{"formula": "C₁₆H₁₂O₂S₉", "sg": "P-1", "xc": "r²SCAN+D3(BJ)", "mh* (harmonic average over directions) [m0]": 3.693}
{"formula": "NaLi2Rh3S6", "sg": "R-3", "xc": "DFT-r2SCAN", "mh* (harmonic average over directions) [m0]": 1.329}
{"formula": "Mg₃Y₃RhAgCu", "sg": "P-6", "xc": "LAK", "remark": "doubtful", "DOS within ~0.2 eV of EF [states/eV per atom]": 0.763}
{"formula": "Cd₂AuGaSe₄", "sg": "I-42m", "xc": "DFT-PBEsol", "volume [Å^3/atom]": 26.1}
{"formula": "CuMnO2", "sg": "P-1", "case": "+0.5% uniaxial strain along [100]", "expt.": "CuMnO2 (P-1): a = 2.88 Å (2 K, neutron powder diffraction, on the paper's own axes); unstrained CuMnO2 (crednerite, C2/m): density 5.3 g/cm³", "xc": "DFT-r2SCAN", "cell parameter a [Å]": 2.892, "cell parameter along the b axis [Å]": 3.129, "c [Å]": 5.880, "calculated density [g/cm^3]": 5.433, "mean distance to the closest neighbouring atom [Å]": 1.855, "d_min(Cu–first shell) [Å]": 1.831}
{"formula": "Zr₂S₃", "sg": "C2/m", "case": "-2.25% [100] uniaxial strain", "xc": "AM05", "DOS within ~0.2 eV of EF [states/eV per atom]": 0.463}
{"formula": "Ba₂SrCu₃As₃", "sg": "R32", "case": "+1% [11-20] uniaxial strain", "xc": "DFT-r2SCAN", "mean strain normal to the load axis [%]": -0.215}
{"formula": "CdSiCl6", "sg": "R-3", "xc": "DFT-PBEsol", "bulk modulus [GPa]": 33}
{"formula": "K₃NaNb₄O₁₂", "sg": "Im-3m", "xc": "M11", "computed band-gap energy [eV]": 8.28}
{"formula": "Ga₃AlN₂As₂", "sg": "Pm", "case": "biaxial ε∥ = +2%, (001) plane", "xc": "DFT-r2SCAN", "longest As–neighbour distance in the first coordination sphere [Å]": 2.450, "relative change in the (001) interplanar spacing [%]": -0.986}
{"formula": "RuRhCo6", "sg": "Pmm2", "xc": "BEEF-vdW", "magnetic moment per atom [μ_B/atom]": 1.16}
{"formula": "Hf2Ge", "sg": "I4/mcm", "case": "+0.8% biaxial strain in the (110) plane", "xc": "DFT-HSE06", "strain energy [meV atom⁻¹]": 2.224, "direction-averaged in-plane stress σip (positive for tension) [GPa]": 2.142}
{"formula": "C₈H₇BrO₂", "sg": "P-1", "case": "ε_biax = +2% in the (001) plane, all other strains zero", "xc": "DFT (LDA)", "computed band-gap energy [eV]": 2.35}
{"formula": "C₄H₁₂F₄O₂Se₂Sn₂", "sg": "P-1", "case": "+2.4% [100] uniaxial strain", "xc": "r²SCAN+D3(BJ)-ATM", "mh* (harmonic average over directions) [m0]": 2.275}
{"formula": "CaPdAlGe", "sg": "R3m", "xc": "vdW-DF2", "DOS within ~0.2 eV of EF [states/eV per atom]": 0.569, "mean Fermi speed [10⁵ m/s]": 4.719}
{"formula": "Mo₄Te₅S₃", "sg": "Cm", "xc": "r²SCAN+rVV10", "mh* (harmonic average over directions) [m0]": 2.174}
{"formula": "Co₂Pt₇", "sg": "Fmmm", "xc": "EAM (force field)", "remark": "without LO-TO splitting", "maximum zone-center phonon frequency (no LO-TO splitting) [cm⁻¹]": 217}
{"formula": "TiFeGa", "sg": "I4mm", "xc": "DFT-r2SCAN", "remark": "doubtful", "c12 [GPa]": 92.77, "c13 [GPa]": 96.18, "c33 [GPa]": 212.6, "c44 [GPa]": 81.15, "maximum local spin moment [Bohr magnetons]": 2.103, "Voigt-Reuss-Hill Poisson ratio ν_VRH": 0.267}
{"formula": "TiIn7", "sg": "Fm-3m", "xc": "SevenNet-l3i5 (machine-learned potential)", "heat of formation [eV atom⁻¹]": 0.02}
{"formula": "Zr₅Si₄", "sg": "R-3m", "expt.": "Zr5Si4 (P41212): formation enthalpy -195.3 kcal/mol (298 K)", "xc": "MACE-MPA-0 (machine-learned potential)", "heat of formation [eV atom⁻¹]": -0.59}
{"formula": "CaLaY2Te4", "sg": "P2/m", "case": "+1.6% uniaxial strain along [001]", "xc": "DFT-PBEsol", "DOS within ~0.2 eV of EF [states/eV per atom]": 0.523, "strain energy [meV atom⁻¹]": 0.977, "σ (uniaxial, tension positive) [GPa]": 0.655}
{"formula": "SrHfSe3", "sg": "Amm2", "xc": "DFT-HSE06", "heat of formation [eV atom⁻¹]": -1.63}
{"formula": "Co₂Pt₅Ni₃", "sg": "C2/m", "xc": "PET-OMat-S (machine-learned potential)", "heat of formation [eV atom⁻¹]": -0.10}
{"formula": "Mg4WTe3O16", "sg": "C2", "case": "-3% biaxial strain in the (001) plane, other dimensions held", "xc": "DFT-r2SCAN", "remark": "doubtful", "mh* (harmonic average over directions) [m0]": 6.249}
{"formula": "In₆S₂Se₂Te₅", "sg": "C2/m", "xc": "HSE06+D3(BJ)", "computed band-gap energy [eV]": 0.00}
{"formula": "CaNbVO₆", "sg": "P-1", "case": "P-1 chemical order, 67% hetero-pairs", "xc": "DFT-r2SCAN", "strong-absorption onset (α = 10 μm⁻¹) [eV]": 3.334, "n at 589 nm": 2.381, "k (589 nm)": 0.000, "n at 193 nm": 1.998}
{"formula": "CsAcSe₂", "sg": "P6₃/mmc", "xc": "DFT-PBEsol", "volume [Å^3/atom]": 37.3}
{"formula": "Pt₇In₃", "sg": "C2/m", "case": "-0.8% [010] uniaxial strain", "xc": "DFT-PBEsol", "DOS within ~0.2 eV of EF [states/eV per atom]": 0.552, "strain energy [meV atom⁻¹]": 0.410, "σ (uniaxial, tension positive) [GPa]": -1.011}
{"formula": "Ta₂Mn₂FeAl", "sg": "Cmcm", "xc": "DFT-PBEsol", "remark": "without LO-TO splitting", "maximum zone-center phonon frequency (no LO-TO splitting) [cm⁻¹]": 458}
{"formula": "Ba2RhPdSn4", "sg": "Amm2", "xc": "SevenNet-0 (machine-learned potential)", "volume [Å^3/atom]": 27.7}
{"formula": "BaSrNiVO₆", "sg": "F-43m", "xc": "TM", "heat of formation [eV atom⁻¹]": -2.37}
{"formula": "Hg3CdSe2Te2", "sg": "R3m", "xc": "Stillinger-Weber (force field)", "volume [Å^3/atom]": 30.8}